When YCuSTe (R-3m) is calculated with DFT (PBEsol), the calculated direct band gap is 1.125 eV.
When Sc2PbZrO6 (R3) is calculated with GW (G0W0@r2SCAN), the calculated direct band gap is 4.380 eV and the 50th-percentile optical transition energy is 8.182 eV.
We ran DFT-LDA on monoclinic benzene (C6H6) (P2_1/c) (at 1.5 GPa) and found that its calculated direct band gap is 3.985 eV.
When C22H17N (C2) is calculated with HSE06+D3, the calculated direct band gap is 3.750 eV.
We ran HSE06 hybrid DFT on SnGa4S7 (Pc) (-2% biaxial strain in the (001) plane) and found that its calculated direct band gap is 3.649 eV. When unstrained SnGa4S7 (Pc) is measured, the band gap is 3.1 eV.
When C14H8Se2 (P21/c) (on the lattice of C14H8S2) is calculated with HSE06+D3(BJ), the calculated direct band gap is 3.034 eV, the shear modulus (VRH average) is 6.52 GPa, the polycrystalline Young's modulus (Hill) is 17.21 GPa and the Poisson's ratio νH in the Hill approximation is 0.319.
When HgZnSeTe (Pmn2_1) (-0.5% uniaxial strain along [100]) is calculated with HSE06 hybrid DFT, the calculated direct band gap is 0.529 eV.
When barium hexafluorostannate (BaSnF6) (Fm-3m) (+0.8% biaxial strain in the (111) plane) is calculated with B3LYP, the calculated direct band gap is 8.268 eV.
We ran r2SCAN meta-GGA on Mg2HgSSe2 (Cmc2_1) and found that its calculated direct band gap is 2.042 eV.
When CsSrBi (P4/nmm) (at 3 GPa) is calculated with DFT (PBEsol), the calculated direct band gap is 1.078 eV.
When C4H10N2O4 (P2_12_12_1) (-1.5% biaxial strain in the (001) plane, other dimensions held) is calculated with rVV10, the calculated direct band gap is 4.755 eV. Measurements on unstrained C4H10N2O4 (P212121) find an optical gap of 5.1 eV (single crystal, UV-vis absorbance and diffuse reflectance edge).
When Cu2CdO4 (I4_1/a) (+3% biaxial strain in the (001) plane) is calculated with SCAN0, the calculated direct band gap is 2.775 eV.